orthorhombic YNbCoAu (space group Amm2), pressurized to 6 GPa
functional: LDA
electronic density of states near the Fermi level (within about 0.2 eV): 0.515 states/eV per atom
mean Fermi speed: 3.393 10⁵ m/s

orthorhombic MnIO4 (space group Pnma)
functional: PBE+U
E_form: -1.27 eV atom⁻¹

CsCl-type ruthenium monosilicide
functional: PBE
V/N: 12.7 Å^3/atom

LaIr3Si2 (space group P6/mmm)
functional: PBE
E_form: -0.93 eV atom⁻¹

orthorhombic GaAl2As3 (space group Imm2)
functional: PBEsol
V/N: 22.9 Å^3/atom

trigonal CdZnO2 (space group P3m1), biaxially strained by +2% in the (0001) plane, cell otherwise fixed
functional: PBEsol
remark: without LO-TO splitting
highest optical phonon frequency at Γ: 503 cm-1

hexagonal InGaSeTe (space group P-6m2), pressurized to 4 GPa
functional: PBE+D3(BJ)
theoretical band gap: 0.00 eV

TiMoN2 (space group P-3m1), P-3m1 order with 25% unlike pairs
functional: PBEsol
electronic density of states near the Fermi level (within about 0.4 eV): 0.336 states/eV per atom
ΔE relative to the Cc configuration: 0.394 meV/atom

In2Ga3PSb4 (space group R3m), -2% biaxial strain in the (10-10) plane
functional: WC
remark: doubtful: the k-mesh, or the interpolation on it, may be too coarse
electronic density of states near the Fermi level (within about 0.2 eV): 0.076 states/eV per atom

monoclinic Si2GeSn (space group Pm), +3% equibiaxial strain in (010)
functional: PBE
remark: without LO-TO splitting
highest optical phonon frequency at Γ: 407 cm-1

GeTiO3 (space group Amm2)
functional: PBEsol
m_h* (harmonic average over directions): 0.751 m0

VAl3O6 (space group R3), -1% biaxial strain in the (0001) plane
functional: PBE
a-axis length: 4.844 angstrom
cell parameter along the c axis: 13.41 angstrom
D_calc: 4.167 g/cm3
average distance from each atom to its closest neighbor: 1.880 angstrom
shortest Al–neighbor distance in the first coordination shell: 1.853 angstrom
longest Al bond length in the first coordination shell: 2.016 angstrom

orthorhombic tridymite (SiO2) (space group C2221), +1.5% uniaxial strain along [010]
functional: MACE-MPA-0 (machine-learned potential)
V/N: 16.0 Å^3/atom
lab value: unstrained SiO2 (C2221): volume = 15.08 Å³/atom (diffraction)

PbGeCl6 (space group P312)
functional: PBE+D3(BJ)
V/N: 30.3 Å^3/atom

spinel MgIn2O4 (space group Fd-3m)
functional: PBE
Hill-averaged Poisson ratio: 0.305
polycrystalline P-wave velocity: 6.054 km s⁻¹
transverse wave speed c_T in a polycrystalline solid: 3.204 km s⁻¹
Debye temperature from elastic wave velocities: 450.7 K

Sr2ScNbO6 (space group Amm2)
functional: LDA
V/N: 12.9 Å^3/atom